As measured, GeI2 (P-6m2) has a volume of 32.94 Å³/atom (diffraction). Calculations on GeI2 (Pnma) with r²SCAN+rVV10 yield an atomic volume of 36.1 A^3/atom.
Calculations on BaSbAsO6 (P312) with r²SCAN (remark: without LO-TO splitting) yield a maximum zone-center phonon frequency (no LO-TO splitting) of 697 cm-1.
With r²SCAN+rVV10, we obtain for CaMgSi (F-43m) (remark: without LO-TO splitting) a maximum zone-center phonon frequency (no LO-TO splitting) of 280 cm-1.
Calculations on Li4AlH3O2 (R-3m) with HSE yield a theoretical band gap E_g of 5.47 eV.